First-principles data

With PBE, we obtain for NiAs-type RhBi in P6₃/mmc an a-axis lattice constant of 4.174 Å, a c-axis length of 5.719 Å, a crystallographic density D_x of 12.00 g/cm^3, a mean NN distance of 2.802 Å and a shortest interatomic distance of 2.802 Å. Measurements on it find a = 4.094, c = 5.663 Å (B8_1 (NiAs type)) and a density of 12.5 g/cm³ (powder, 293 K, annealed at 250 C, immersion in CCl4).

Calculations on a boron substitutional on silicon (BSi) (site 1 of 2) in monoclinic ordered Ge₀.₂₅Si₀.₇₅O₂ in P2/m (8.33% B) with PBE yield an a-axis lattice constant of 4.307 Å, a b-axis lattice constant of 2.741 Å, a c-axis length of 8.667 Å, an average distance from the impurity site to the 6 nearest atoms of 1.951 Å and a change in average atomic volume of 0.871 %.

Calculations on a phosphorus substitutional on carbon (PC) (next to 6 Nb) in rhombohedral ZrNb₃C₄ in R3̄m (1 in 16) with PBEsol yield an a-axis lattice constant of 3.211 Å, a c-axis length of 31.45 Å, an average distance from the impurity site to the 6 nearest atoms of 2.415 Å and a change in average atomic volume of 2.755 %.

Calculations on an oxygen substitutional on carbon (OC) in trigonal NbMoCN in P3m1 (25% O) with PBE yield an a-axis lattice constant of 2.971 Å, a c-axis length of 5.537 Å, an average distance from the impurity site to the 6 nearest atoms of 2.238 Å and a change in average atomic volume of 0.572 %.

With PBE, we obtain for tetragonal LiAg in I4₁/amd an a-axis lattice constant of 4.732 Å, a c-axis length of 6.049 Å, a crystallographic density D_x of 5.629 g/cm^3, a mean NN distance of 2.808 Å and a shortest interatomic distance of 2.808 Å. In the lab, it shows a = 3.961, c = 8.283 Å (powder diffraction). In the lab, LiAg (CsCl type, Pm-3m) shows a density of 5.99 g/cm³.

Calculations on tetragonal RhCuAl₂ in P4/mmm with PBEsol yield an a-axis lattice constant of 2.971 Å, a c-axis length of 5.959 Å, a crystallographic density D_x of 6.957 g/cm^3, a mean NN distance of 2.574 Å and a shortest interatomic distance of 2.573 Å.

With PBE, we obtain for tetragonal Pb₂HfTiO₆ in P4mm an a-axis lattice constant of 5.679 Å and a c-axis length of 4.351 Å.

With PBEsol, we obtain for orthorhombic nickel germanide an a-axis lattice constant of 5.322 Å, a b-axis lattice constant of 3.429 Å, a c-axis length of 5.745 Å, a crystallographic density D_x of 8.320 g/cm^3, a mean NN distance of 2.323 Å and a shortest interatomic distance of 2.323 Å. When it is measured, a = 5.381, b = 3.428, c = 5.811 Å (diffraction, on the paper's own axes).

With PBE, we obtain for CdZnSe2 in R3m an a-axis lattice constant of 4.203 Å, a c-axis length of 20.76 Å, a crystallographic density D_x of 5.267 g/cm^3, a mean NN distance of 2.531 Å and a shortest interatomic distance of 2.474 Å.

With r2SCAN, we obtain for monoclinic PdAu₄Cu₃Sn₄ in C2/m an a-axis lattice constant of 5.807 Å, a b-axis lattice constant of 13.02 Å and a c-axis length of 5.823 Å.

Calculations on a vanadium substitutional on niobium in C40 niobium disilicide in P6₂22 (11.1% V) with PBEsol yield an a-axis lattice constant of 4.741 Å, a c-axis length of 6.551 Å, an average distance from the impurity site to the 10 nearest atoms of 2.640 Å and a change in average atomic volume of -1.367 %.

With LDA, we obtain for zinc-blende aluminum phosphide in F4̄3m an a-axis lattice constant of 5.437 Å, a crystallographic density D_x of 2.396 g/cm^3, a mean NN distance of 2.354 Å and a shortest interatomic distance of 2.354 Å. As measured, it has a = 5.45 Å (300 K) and a density of 2.38 g/cm³ (zincblende).